First-principles data

formula, symmetry, system, functional, volume [Å³ per atom], lab value
PtRu3GeSi3, No. 6, -, r²SCAN+rVV10, 14.0, -
cesium platinum selenide CsPt2Se3, No. 166, at 6 GPa, PET-MAD-S 1.6 (machine-learned potential), 24.4, -
NaLaTi2O6 (sodium lanthanum titanate), No. 38, -, SevenNet-0+D3(BJ) (machine-learned potential), 11.7, -
delta-niobium nitride, -, -, GGA-PBE, 10.9, volume 10.50 Å³/atom (diffraction)
ordered K0.5Li0.5NbO3, No. 160, "R3m chemical order, 20% hetero-pairs", SevenNet-l3i5 (machine-learned potential), 15.2, -
HgB2TiO6, R-3, +0.75% biaxial strain in the (0001) plane, GGA-PBEsol, 10.4, -
cubic perovskite barium zirconate, -, initial space group Amm2, r2SCAN meta-GGA, 14.9, volume 14.73 Å³/atom (diffraction)
silver lithium copper sulfide AgLi2CuS2, No. 187, at 12 GPa, DFT-LDA, 12.9, -
Au-Bi compound Au2Bi, No. 194, at 0.5 GPa, r2SCAN meta-GGA, 21.8, Au2Bi (Fd-3m) at ambient pressure: volume 20.87 Å³/atom (diffraction)
θ-Al2O3, C2/m, at 10 GPa, GGA-PBEsol, 9.1, Al2O3 (C2/m) at ambient pressure: volume 9.37 Å³/atom (diffraction)
ordered MoS1.25Se0.75, No. 6, (001)-plane biaxial strain: -1.6%, PET-MAD-S 1.6+D3(BJ) (machine-learned potential), 18.4, -
NiAs-type MoN, P63/mmc, +2.25% biaxial strain in the (0001) plane, GGA-PBE, 10.4, unstrained MoN (P63mc): volume 10.01 Å³/atom (diffraction)
Cu2ZnSnS4 (CZTS), No. 82, +0.8% [001] uniaxial strain, PET-MAD-S 1.6 (machine-learned potential), 19.9, "unstrained Cu2ZnSnS4 (I-4): volume 20.02 Å³/atom (293 K, diffraction)"
ScB5N6, No. 187, -, PBE+D3(BJ), 10.2, -
hexagonal sodium antimonide, No. 194, -, r2SCAN meta-GGA, 29.0, volume 29.48 Å³/atom (diffraction)
hafnium zirconium nitride HfZr5N6, No. 187, (10-10)-plane biaxial strain: +1%, r2SCAN meta-GGA, 12.2, -